Q: What does r2SCAN give for Mn6Co5Ga in Cmmm?
A: The largest atomic moment is 3.30 μB, the magnetisation is 2.15 T, the size of the spin polarisation at Fermi level is 48 % and the lead of parallel spins over the best other order is 71 meV per magnetic atom.

Task: estimate the Boltzmann transport at a constant relaxation time (r²SCAN's bands fitted to HSE06's, with spin-orbit coupling) result for chalcopyrite CuGaTe₂ (temperature: 600, bands: hse06, doping: 19).
Answer: Seebeck coefficient with 10¹⁹ holes per cm³ at 600 K from the bands alone 329 μV/K, conductivity mass with 10¹⁹ holes per cm³ at 600 K 0.43 mₑ, complexity factor with 10¹⁹ holes per cm³ at 600 K 1.8, peak power factor with holes at 600 K for 10 fs 15.4 μW/(cm K²), peak power factor with holes at 600 K for 10 fs along the best axis 15.5 μW/(cm K²) and ratio of the best axis's peak power factor with holes at 600 K to the worst axis's at that doping 1.0

Task: estimate the r²SCAN+U result for monoclinic GeV₃O₉ in Cc.
Answer: formation energy -2.2 eV/atom

Task: estimate the r²SCAN+U result for monoclinic Y₂MoO₆.
Answer: density 5.36 g/cm³ and energy above competing phases -47 meV/atom

Q: What does r²SCAN+U give for monoclinic Nd₂MnPtO₆ in P2₁/c (remark: 4f moments left out)?
A: The net magnetic moment is 0.0 μB/atom.

Q: What does r2SCAN give for the (100) surface plane of tetragonal GaSiO₃ in I4₁/a?
A: The surface energy is 0.9 J/m2.

Q: What does r2SCAN give for Nd4Zn3Ga in R-3m (remark: 4f levels left out)?
A: The calculated band gap is 0.0 eV.

Q: What does r2SCAN give for tetragonal LiBO₂ in I4̄2d?
A: The density is 2.89 g/cm³, the energy above competing phases is -17 meV/atom and the cohesive energy is 5.89 eV/atom.
As measured, LiBO2 (phase not stated) has a density of 2.18 g/cm³ (298 K, monoclinic).

Q: What does r2SCAN give for the (211) surface of In2GeS in I-42d?
A: The surface energy is 0.6 J/m2.

Q: What does r2SCAN give for tetragonal Hf₂ZrGeO₈ in I4̄2m?
A: The static dielectric constant is 23.

Task: estimate the HSE06 with spin-orbit coupling result for Cu2InAlSe4 in I-4.
Answer: density-of-states mass of the n side's electrons 0.18 mₑ and calculated excess of its least direct gap over that gap 0.00 eV

Q: What does HSE06 give for monoclinic Ca₂Ge₃O₈ in C2/m?
A: The calculated least direct gap is 5.45 eV.

Task: estimate the r²SCAN, Reuss's bound at 300 K result for antiperovskite Lu₃AlC in Pm3̄m.
Answer: Reuss bulk modulus at 300 K by r2SCAN 91.9 GPa

Q: What does r2SCAN give for rhombohedral Ag₃TeSe in R32?
A: The net magnetic moment is 0.0 μB/atom.

Q: What does DD-r²SCANH with spin-orbit coupling give for monoclinic Mg₃In₂S₆ in C2/m?
A: The calculated band gap is 2.7 eV.

Q: What does HSEsol give for monoclinic ordered Mg₀.₅Cd₀.₅Te₀.₂₅S₀.₇₅ in C2?
A: The static dielectric constant is 8.

Q: What does optB86b-vdW give for tetragonal Cs₃Cd₂F₇ in I4/mmm?
A: The formation energy is -2.6 eV/atom.

Q: What does HSE06 give for orthorhombic Nd₃FeO₆ in Cmc2₁ (remark: 4f levels left out)?
A: The calculated least direct gap is 4.69 eV and the calculated band gap with spin-orbit coupling is 4.25 eV.

Task: estimate the HSE06 result for perovskite HoCrO₃ (remark: 4f levels left out).
Answer: calculated least direct gap 4.51 eV and calculated band gap with spin-orbit coupling 4.41 eV
When it is measured, the band gap is 3.26 eV (orthorhombic GdFeO3-type perovskite, powder, 300 K, UV-Vis-NIR absorption).

Task: estimate the r2SCAN result for rhombohedral Tb₂H₄Se in R3̄m (remark: 4f moments left out).
Answer: net magnetic moment 0.0 μB/atom

Q: What does r2SCAN give for orthorhombic HfAg₃ in Pmmn?
A: The net magnetic moment is 0.0 μB/atom.

Task: estimate the r2SCAN result for the (103) surface plane of orthorhombic CaNi₅Si₂ in Immm (NSP calculation).
Answer: work function 4.2 eV

Task: estimate the G0W0 from r²SCAN, before the exciton result for Sc2MoO6 in P42/mnm.
Answer: calculated band gap by G0W0, before the exciton 3.22 eV

Q: What does HSE06 give for Zn3Al2Te6 in R3?
A: The complexity factor of the electrons in HSE06 is 1.3, the electron mass in HSE06, in the lightest direction is 0.37 mₑ, the electron mass in HSE06, in the heaviest direction is 0.37 mₑ, the least vertical distance from the electrons' band to the next, near its edge, in HSE06 is 0.07 eV, the assured complexity factor of the electrons in HSE06 is 0.8 and the assured density-of-states mass of the electrons in HSE06 is 0.20 mₑ.